Simulation summary

r²SCAN run on YPtCu (Cmcm) finished: volume = 18.6 Å3/atom
r²SCAN run on AuInO2 (P63/mmc) finished: volume = 14.8 Å3/atom
r²SCAN+rVV10 run on KRuP (P4/nmm) finished: volume = 27.1 Å3/atom
r²SCAN run on Fe4O5 (Cmcm) finished: volume = 9.8 Å3/atom; vs experiment: volume 9.94 Å³/atom (diffraction)
r²SCAN+U run on Cu₃MgV₄O₁₄ (P1) finished: volume = 13.3 Å3/atom
r²SCAN run on Sr2IrN2 (I4/mmm) finished: volume = 19.1 Å3/atom
GGA-PBEsol run on Y₁₂Ni₆Pb (Im-3) finished: volume = 23.4 Å3/atom
r²SCAN run on NaMn7O12 (Im-3) finished: volume = 9.7 Å3/atom
r²SCAN run on Mo₁₅S₁₉ (P6₃/m) finished: volume = 20.8 Å3/atom; vs experiment: volume 20.46 Å³/atom (diffraction)
vdW-DF-cx run on NdRuBr (P-3m1) finished: volume = 27.4 Å3/atom
r²SCAN run on SmGa₂ (P6/mmm) finished: volume = 21.7 Å3/atom; vs experiment: volume 21.66 Å³/atom (diffraction)
r²SCAN+rVV10 run on TmMgGa (P-62m) finished: volume = 21.3 Å3/atom; vs experiment: volume 21.75 Å³/atom (diffraction)
r²SCAN+rVV10 run on SiSeS (P21/c) finished: volume = 25.0 Å3/atom
GGA-PBEsol run on NaPt6Ge4 (P-6m2) finished: volume = 16.2 Å3/atom
r²SCAN run on Tl2MoCl6 (I4/mmm) finished: volume = 27.1 Å3/atom
r²SCAN+U run on Ag₅Cr₂F₁₂ (P-1) finished: volume = 14.0 Å3/atom
r²SCAN run on Zr3ON (R-3) finished: volume = 14.4 Å3/atom
r²SCAN run on OsB (P-6m2) finished: volume = 10.3 Å3/atom
r²SCAN+rVV10 run on Ag₃AlF₆ (C2/m) finished: volume = 12.6 Å3/atom
r²SCAN run on Sr₂Pd₄Zn₅ (Fmmm) finished: volume = 19.5 Å3/atom
r²SCAN run on Ca3Pd (Pnma) finished: volume = 31.5 Å3/atom
r²SCAN run on LiScSiO₄ (Pnma) finished: volume = 10.7 Å3/atom; vs experiment: volume 10.70 Å³/atom (diffraction)
r²SCAN run on B27-TiB finished: volume = 10.6 Å3/atom; vs experiment: volume 10.67 Å³/atom (diffraction)
r²SCAN run on Ca₃SiBr₂ (C2/m) finished: volume = 29.4 Å3/atom
r²SCAN run on Cu₁₃Ga₂ (P-1) finished: volume = 11.8 Å3/atom
r²SCAN run on Sc₅As₄Te (P6₃/mmc) finished: volume = 21.4 Å3/atom
r²SCAN run on Cu3Au-type MnPd₃ finished: volume = 14.8 Å3/atom; vs experiment: MnPd3 (I4/mmm): volume 14.83 Å³/atom (diffraction)
r²SCAN+rVV10 run on Sr₃Si₂As₄ (C2/c) finished: volume = 26.7 Å3/atom; vs experiment: volume 26.78 Å³/atom (diffraction)
r²SCAN run on Ac₂PuO₆ (P-3m1) finished: volume = 15.5 Å3/atom
r²SCAN run on La₄BiTe₃ (I4/mmm) finished: volume = 34.9 Å3/atom
r²SCAN run on NaMgBO₃ (C2/c) finished: volume = 9.9 Å3/atom; vs experiment: volume 10.02 Å³/atom (295 K, diffraction)
r²SCAN+rVV10 run on ScAsS4 (P-1) finished: volume = 22.8 Å3/atom